[PET-OMat-S (machine-learned potential)] Al3P2As [I-4m2], ε_biax = +1% in the (110) plane: cell volume per atom = 22 Å³/atom
[MACE-MPA-0 (machine-learned potential)] SrMg2Hf2O7 [I4/mmm]: cell volume per atom = 13 Å³/atom
[PBEsol] InAu2Pd [F-43m]: cell volume per atom = 17 Å³/atom
[HISS] ZnAgAu2 [P4/mmm], at p = 6 GPa: cell volume per atom = 16 Å³/atom
[HISS] V2BaO6 [Pbam]: cell volume per atom = 13 Å³/atom
[MS-PBEl] AlIn4P2N3 [Imm2]: cell volume per atom = 18 Å³/atom
[PBEsol] anatase (TiO2), ε_biax = -2% in the (100) plane: cell volume per atom = 11 Å³/atom [experiment: unstrained TiO2 (I41/amd): volume 11.35 Å³/atom (298 K, diffraction)]
[GFN1-xTB (tight binding)] GeSi8C [R3m], ε_biax = +1.5% in the (10-10) plane: cell volume per atom = 20 Å³/atom
[HSE06+D3] AsSeCl [P3m1]: cell volume per atom = 24 Å³/atom
[r²SCAN] TiP [P-6m2]: cell volume per atom = 16 Å³/atom
[r²SCAN] SrLiAuGeS2Se2 [P1]: cell volume per atom = 24 Å³/atom
[r2SCAN+D3(BJ)] BaNaSF [P4/nmm]: cell volume per atom = 22 Å³/atom